Relaxed structures from a DFT study of B on Mo's site in MoS2 (P63/mmc)

They can include metastable forms and reference structures, such as a clean host or a free molecule. Learned potentials proposed many of the starting structures, and made any amorphous part.

A periodic cell (BMo17S36, charge -1, net moment 2 μB), relaxed in DD-RSH-CAM:
54
Lattice="9.5196 0 0 4.7598 8.2442 0 0 0 12.4361" pbc="T T T"
S 1.661 0.837 1.467
S 4.846 0.925 1.541
S 6.349 3.628 1.533
S 3.149 3.655 1.485
S 9.488 3.775 1.467
S 4.725 6.433 1.535
S 7.964 6.431 1.498
S 11.152 6.487 1.538
S 8.501 1.246 2.193
Mo 3.168 1.81 2.995
Mo 4.732 4.564 3.041
Mo 7.91 4.609 3.009
Mo 11.081 4.586 2.994
Mo 6.361 7.294 3.007
Mo 9.528 7.334 3.058
Mo 6.326 1.847 3.16
Mo 12.688 7.301 3.16
B 9.263 1.683 3.92
S 1.431 0.923 4.476
S 9.449 3.525 4.478
S 3.117 3.635 4.531
S 4.691 0.912 4.614
S 6.328 3.71 4.592
S 4.788 6.376 4.59
S 7.926 6.411 4.567
S 11.062 6.353 4.614
S 7.843 0.861 4.864
S 3.177 1.836 7.786
S 6.348 1.84 7.787
S 9.529 1.838 7.785
S 4.764 4.583 7.787
S 7.94 4.585 7.786
S 11.111 4.582 7.785
S 6.353 7.332 7.786
S 9.524 7.332 7.786
S 12.701 7.326 7.787
Mo 1.596 0.923 9.322
Mo 4.768 0.924 9.321
Mo 7.943 0.923 9.313
Mo 3.181 3.67 9.321
Mo 6.356 3.672 9.321
Mo 9.528 3.671 9.323
Mo 4.77 6.419 9.322
Mo 7.942 6.419 9.322
Mo 11.115 6.418 9.32
S 3.179 1.834 10.857
S 6.356 1.833 10.853
S 9.522 1.833 10.855
S 4.766 4.583 10.856
S 7.939 4.583 10.857
S 11.11 4.585 10.856
S 6.352 7.333 10.858
S 9.527 7.333 10.855
S 12.698 7.336 10.853

A periodic cell (BMo17S36, charge -1), relaxed in DD-RSH-CAM with forces of up to 0.15 eV/Å left:
54
Lattice="9.5196 0 0 4.7598 8.2442 0 0 0 12.4361" pbc="T T T"
S 1.667 0.812 1.49
S 4.881 0.93 1.547
S 3.119 3.639 1.475
S 6.329 3.642 1.525
S 9.469 3.793 1.488
S 4.726 6.41 1.525
S 7.947 6.42 1.494
S 11.172 6.511 1.545
S 8.549 1.276 2.219
Mo 3.166 1.761 2.978
Mo 4.705 4.548 3.038
Mo 7.865 4.61 3.029
Mo 11.037 4.607 2.978
Mo 6.337 7.253 3.026
Mo 9.53 7.335 3.049
Mo 12.741 7.317 3.15
Mo 6.365 1.884 3.151
B 9.302 1.705 3.947
S 1.45 0.899 4.493
S 3.074 3.611 4.499
S 9.438 3.554 4.497
S 4.715 0.915 4.594
S 6.299 3.72 4.606
S 4.781 6.347 4.606
S 7.931 6.415 4.575
S 11.078 6.372 4.595
S 7.873 0.878 4.868
S 3.177 1.836 7.783
S 6.347 1.839 7.783
S 9.529 1.838 7.783
S 4.761 4.582 7.785
S 7.939 4.585 7.783
S 11.111 4.582 7.784
S 6.352 7.33 7.784
S 9.524 7.332 7.783
S 12.7 7.325 7.784
Mo 1.595 0.922 9.319
Mo 4.768 0.923 9.319
Mo 7.942 0.923 9.31
Mo 3.179 3.669 9.322
Mo 6.355 3.672 9.319
Mo 9.527 3.671 9.32
Mo 4.769 6.418 9.32
Mo 7.942 6.419 9.321
Mo 11.115 6.419 9.319
S 3.178 1.831 10.856
S 6.356 1.833 10.851
S 9.521 1.833 10.852
S 4.765 4.583 10.853
S 7.938 4.583 10.854
S 11.108 4.585 10.855
S 6.352 7.333 10.855
S 9.527 7.333 10.854
S 12.698 7.337 10.851

A periodic cell (BMo17S36, net moment 3 μB), relaxed in DD-RSH-CAM:
54
Lattice="9.5196 0 0 4.7598 8.2442 0 0 0 12.4361" pbc="T T T"
S 1.689 0.832 1.465
S 4.862 0.915 1.539
S 3.138 3.645 1.493
S 9.498 3.805 1.461
S 7.975 6.44 1.492
S 11.155 6.505 1.54
S 6.349 3.622 1.55
S 4.721 6.432 1.552
S 8.466 1.224 2.162
Mo 3.189 1.786 2.999
Mo 7.905 4.63 3.007
Mo 11.075 4.614 2.997
Mo 6.373 7.277 3.007
Mo 4.725 4.556 3.056
Mo 9.531 7.335 3.068
Mo 6.314 1.828 3.182
Mo 12.671 7.301 3.182
B 9.243 1.675 3.913
S 1.427 0.927 4.472
S 9.451 3.525 4.475
S 3.1 3.624 4.529
S 4.688 0.9 4.64
S 6.333 3.709 4.601
S 4.791 6.375 4.601
S 7.929 6.413 4.585
S 11.055 6.355 4.638
S 7.839 0.859 4.877
S 3.176 1.835 7.795
S 6.346 1.839 7.796
S 9.528 1.838 7.795
S 4.763 4.583 7.795
S 7.939 4.584 7.795
S 11.11 4.581 7.795
S 6.351 7.332 7.795
S 9.523 7.332 7.795
S 12.699 7.325 7.796
Mo 1.595 0.923 9.331
Mo 4.768 0.924 9.329
Mo 7.942 0.924 9.322
Mo 3.181 3.671 9.33
Mo 6.356 3.672 9.329
Mo 9.528 3.671 9.331
Mo 4.769 6.419 9.33
Mo 7.941 6.419 9.329
Mo 11.115 6.418 9.328
S 3.178 1.834 10.863
S 6.355 1.833 10.86
S 9.52 1.833 10.862
S 4.766 4.583 10.862
S 7.937 4.584 10.862
S 11.11 4.585 10.863
S 6.351 7.331 10.863
S 9.526 7.332 10.86
S 12.697 7.336 10.86

A periodic cell (BMo17S36, net moment 1 μB), relaxed in DD-RSH-CAM with forces of up to 0.25 eV/Å left:
54
Lattice="9.5196 0 0 4.7598 8.2442 0 0 0 12.4361" pbc="T T T"
S 1.668 0.815 1.482
S 3.137 3.648 1.474
S 6.34 3.633 1.53
S 9.476 3.795 1.479
S 4.726 6.42 1.53
S 7.95 6.424 1.494
S 4.871 0.927 1.56
S 11.167 6.505 1.553
S 8.531 1.262 2.216
Mo 3.156 1.778 2.976
Mo 4.72 4.554 3.041
Mo 7.888 4.608 3.023
Mo 11.049 4.592 2.976
Mo 6.344 7.27 3.023
Mo 9.528 7.332 3.058
Mo 6.353 1.87 3.157
Mo 12.725 7.309 3.156
B 9.281 1.693 3.96
S 1.446 0.898 4.501
S 3.086 3.617 4.504
S 9.438 3.553 4.504
S 4.699 0.914 4.596
S 6.306 3.707 4.608
S 4.777 6.354 4.608
S 7.927 6.41 4.576
S 11.071 6.359 4.601
S 7.856 0.866 4.879
S 3.177 1.836 7.795
S 6.345 1.839 7.796
S 9.527 1.837 7.794
S 4.761 4.582 7.797
S 7.938 4.584 7.795
S 11.111 4.581 7.795
S 6.351 7.33 7.796
S 9.523 7.331 7.795
S 12.699 7.324 7.797
Mo 1.594 0.922 9.33
Mo 4.767 0.923 9.33
Mo 7.941 0.923 9.322
Mo 3.179 3.669 9.333
Mo 6.355 3.672 9.33
Mo 9.527 3.671 9.33
Mo 4.769 6.419 9.332
Mo 7.941 6.419 9.331
Mo 11.114 6.418 9.329
S 3.177 1.831 10.865
S 6.355 1.833 10.861
S 9.52 1.833 10.861
S 4.764 4.583 10.863
S 7.938 4.583 10.863
S 11.107 4.585 10.864
S 6.351 7.333 10.864
S 9.526 7.332 10.863
S 12.696 7.336 10.86
